Calculated properties

crystal; symmetry; case; measured; method; calculated lowest direct band-gap energy E_dir [eV]
GeP; P-3m1; -; GeP (C2/m): band gap = 0.9 eV; LAK; 1.311
In1 Nb1 O4; I41md; -; -; r²SCAN+rVV10; 2.708
HgO; P3221; +0.8% uniaxial strain along [0001]; -; B3PW91; 3.133
As2 Ir1; P21/c; using the CoAs2 cell parameters; -; GW (G₀W₀@HSE06); 1.901
Al1 In2 P3; Cmc21; -; -; HSE06; 2.256
Al4 O7 Sr1; C2/c; uniaxially strained by +1% along [010]; Al4 O7 Sr1 (C2/c): optical gap = 5.11 eV (powder, doped with 15% Dy3+, combustion synthesis, UV absorption); DD-r²SCANH; 7.673
Ca3 S2 Se1; P-3m1; (10-10) in-plane biaxial strain of -3.6%; -; HLE16; 3.479
Ag3 Cs1 K2 Sb2; R-3m; using the RbK2Ag3Sb2 cell parameters; -; HSE06; 1.609
Cd1 Ga1 In1 O4; R3m; -; -; PBEsol+D3(BJ); 0.640
Li3 Na1 Te2; P-4m2; -; -; DD-r²SCANH; 4.045
O12 Pb3 Sr4 Zr1; P-1; (010) in-plane biaxial strain of +0.8%; -; HISS; 2.682
Al1 B1 In1 P3; Cm; uniaxially strained by +1.2% along [010]; -; DD-PBE0; 1.231
Br2 Cs3 I1; P-3m1; using the Cs3Cl2I cell parameters; -; r2SCAN; 4.606
Cu2ZnHfS2Te2; Fmm2; at 4 GPa; -; HISS; 1.752
Cs2AuBr; Cmcm; on the lattice of Cs2AuCl; -; DD-r²SCANH; 1.737
Al3 In1 P2 Sb2; Cm; (001) in-plane biaxial strain of -1%; -; GW (G₀W₀@r²SCAN); 1.870